First-principles data

Calculations on ReSrF$_{6}$ (space group R$\bar{3}$m, No. 166) (fixed BaReF$_{6}$ cell) with TM yield a largest spin moment on one atom of 2.484 μB. Calculations on Gd2CN2O2 (space group P-3m1) (+1.5% biaxial strain in the (0001) plane, other dimensions held) with HSE06 yield a hole mass (harmonic mean over directions) of 2.904 m_e and a largest spin moment on one atom of 6.933 μB. With rVV10, we obtain for Si$_{2}$Te (space group Cmcm, No. 63) an energy of formation of 0.04 eV/atom. With PET-OMAD-S (machine-learned potential), we obtain for LiNbIrIn (space group F-43m) a shear modulus (Hill average) of 60.51 GPa, a Young's modulus (Hill average) of 161.3 GPa, an elastic constant C11 of 206.2 GPa, an elastic constant C12 of 137.5 GPa, an elastic constant C44 of 88.34 GPa and a Poisson's ratio (Hill average) of 0.332. Calculations on RhKSe$_{2}$ (space group R$\bar{3}$m, No. 166) (uniaxial strain ε = +1% along [0001]) with HSE06 yield a mean transverse strain of -0.190 %. With PBEsol, we obtain for Sb$_{4}$As$_{2}$SeS$_{2}$ (space group P1, No. 1) (Cm configuration) a volume of 25.5 Å³/atom. Calculations on Al$_{4}$In$_{2}$AsPSb$_{4}$ (space group Cm, No. 8) with PBEsol yield a volume of 28.3 Å³/atom. With r2SCAN, we obtain for ZnSr$_{2}$PAs (space group Cmc2$_{1}$, No. 36) (at p = 4 GPa) a lattice constant a of 4.186 Å, a lattice constant b of 15.82 Å, a lattice constant c of 7.396 Å, a density of 4.697 g/cm³, a mean distance to the nearest neighbour of 2.673 Å and a mean distance from the As site to its 8 nearest neighbours of 2.981 Å. Calculations on IrCs$_{2}$Cl$_{2}$Br$_{4}$ (space group I4/mmm, No. 139) with BLYP (remark: doubtful: the smearing may have much effect on the result) yield a density of states within about 0.2 eV of the Fermi level of 0.995 states/eV per atom, a spin polarisation near the Fermi level of -43.06 % and a largest spin moment on one atom of 0.406 μB. Calculations on chalcopyrite copper indium sulfide (uniaxial [100] strain of +3%, laterally clamped) with PBEsol yield a mean distance to the nearest neighbour of 2.358 Å, a shortest distance from Cu to its first shell of neighbours of 2.308 Å and a longest distance from Cu to its first shell of neighbours of 2.310 Å. With r2SCAN, we obtain for SnIn$_{7}$Ir$_{4}$Rh$_{2}$ (space group Pm, No. 6) a density of 10.96 g/cm³, a mean distance to the nearest neighbour of 2.667 Å, a lattice constant a of 7.512 Å, a lattice constant b of 4.310 Å, a lattice constant c of 9.226 Å and a β of the conventional cell of 105.8 °. Calculations on Na2NiO2 (space group Immm) with r2SCAN yield a mean electron mass of 1.33 m_e. With r2SCAN, we obtain for InSn2TaO6 (space group Fm-3m) a density of 7.615 g/cm³, a mean distance to the nearest neighbour of 2.173 Å, a lattice constant a of 8.187 Å and a mean distance from the In site to its 6 nearest neighbours of 2.119 Å. Calculations on Bi$_{4}$AuPd$_{3}$Sr$_{2}$ (space group P$\bar{4}$m2, No. 115) with PET-MAD-S 1.6 (machine-learned potential) yield an energy of formation of -0.59 eV/atom. Calculations on Ga$_{7}$N$_{6}$Sb (space group R3m, No. 160) with PET-OMat-S (machine-learned potential) (remark: without LO-TO splitting) yield a top optical phonon of 679 cm-1. With PBEsol, we obtain for CuInSn2O6 (space group R3) (-2% uniaxial strain along [11-20]) (remark: doubtful: the average over energy may be far from the value at the Fermi level itself, and can even change the other way) a density of states within about 0.2 eV of the Fermi level of 0.616 states/eV per atom. Calculations on Sc$_{2}$Ti$_{6}$N (space group P$\bar{3}$m1, No. 164) with PET-OMAD-S (machine-learned potential) yield a volume of 16.5 Å³/atom. With r2SCAN, we obtain for AuBiF$_{6}$ (space group Fm$\bar{3}$m, No. 225) a density of states within about 0.2 eV of the Fermi level of 0.454 states/eV per atom. Calculations on In5N2P3 (space group Imm2) with PET-OMat-S (machine-learned potential) yield a bulk modulus of 72 GPa. Calculations on GeBiSbTe4 (space group No. 11) with r²SCAN+rVV10 yield a computed smallest direct gap of 0.652 eV. As measured, GeBiSbTe4 (trigonal, R-3m) has a band gap of 0.2 eV. With r2SCAN, we obtain for RbAg3S2 (space group C2/m) a volume of 23.2 Å³/atom. When RbAg3S2 (C2/m) is measured, the volume is 23.08 Å³/atom (diffraction). With r2SCAN, we obtain for In$_{3}$PtPd$_{2}$Ti$_{3}$ (space group P$\bar{6}$2m, No. 189) a net moment of 0.25 μB/atom. Calculations on SnAu$_{6}$Ti (space group C2/m, No. 12) ((001)-plane biaxial strain: +2.25%, cell clamped out of plane) with MACE-MPA-0 (machine-learned potential) (remark: doubtful: it relaxed to a cell whose proportions differ from the given one's by over 8%) yield an energy relative to the unstrained cell of 12.82 meV/atom and a mean in-plane stress, positive in tension of 4.513 GPa. Calculations on Pb5Se5O (space group C2/m) with WC yield a density of states within about 0.4 eV of the Fermi level of 0.491 states/eV per atom. Calculations on AlTaSe4 (space group P2/m) with rev-vdW-DF2 yield a lattice constant a of 6.346 Å, a lattice constant b of 3.539 Å, a lattice constant c of 6.588 Å, a density of 6.232 g/cm³, a mean distance to the nearest neighbour of 2.555 Å and a β of the conventional cell of 109.4 °. Calculations on C$_{24}$H$_{20}$ClNO$_{2}$Se$_{2}$ (space group P$\bar{1}$, No. 2) with vdW-DF-cx (remark: doubtful: it includes the strain energy of another functional's geometry) yield an energy of formation of 0.04 eV/atom. Calculations on Ge$_{2}$PbS$_{3}$ (space group P$\bar{3}$m1, No. 164) with LAK yield an energy of formation of -0.29 eV/atom. Calculations on CdPb$_{4}$Te$_{5}$ (space group C2/m, No. 12) (at p = 1.5 GPa) with HSE06 yield a computed band gap of 0.66 eV. With HSE06, we obtain for Rb2TeSeS4 (space group P1) (+2.4% uniaxial strain along [001], other dimensions held) a mean electron mass of 0.82 m_e. With HSEsol, we obtain for Cu$_{3}$NbV$_{2}$ (space group P4/mmm, No. 123) (fixed V$_{2}$NbIr$_{3}$ cell) a density of states within about 0.2 eV of the Fermi level of 0.784 states/eV per atom. Calculations on Ga$_{4}$Ni$_{5}$Mn (space group P4/mmm, No. 123) (at p = 20 GPa) with SOGGA yield a volume of 10.7 Å³/atom. Calculations on hexagonal zirconium monoxide with mBEEF yield a density of states within about 0.2 eV of the Fermi level of 0.029 states/eV per atom.